Within r²SCAN, MgPdAl (Amm2) is found to have a magnetic moment of 0.0 μB per atom.
Within r²SCAN, Y15AlGe16O56 (Cm) is found to have a volume of 11 Å³ per atom.
Aurivillius-phase SrBi2Ta2O9 (Cmc21) was studied in r²SCAN, where its depth of the self-trapped hole's level equals 1.78 eV and its hole self-trapping energy equals 0.62 eV.
La11BiGa20O48 (F222) was studied in HSE06, where its volume equals 13 Å³ per atom.
The (100) surface of CdAl4O7 (C2/c) was studied in r²SCAN, where its surface energy equals 1.4 J/m².
Hf5N4 (I4/m) (non-spin-polarized) was studied in r²SCAN, where its shear modulus equals 130 GPa and its Young's modulus equals 331 GPa.
Within r²SCAN, CaZrN2 (R-3m) is found to have an energy of the cheapest swap of two unlike atoms of 1.09 eV.
The (103) surface of Ti4NiAg (P4/mmm) (slab: large) was studied in RPBE, where its adsorption energy of H by RPBE equals -1.01 eV.
Within r²SCAN, Y5Pb3 (P63/mcm) is found to have a formation energy of -0.7 eV per atom. When it is measured, the formation enthalpy is -0.6716 eV/atom (high-temperature direct synthesis calorimetry).
Rb2Pb2Te3 (C2/c) was studied in HSE06, where its calculated band gap equals 1.1 eV.
NiPdO2 (R-3m) was studied in r²SCAN (remark: the magnetic order is undecided), where its magnetic moment equals 0.3 μB per atom.
Within r²SCAN, the (001) surface of Hf5BN4 (I4/m) is found to have a surface energy of 1.8 J/m².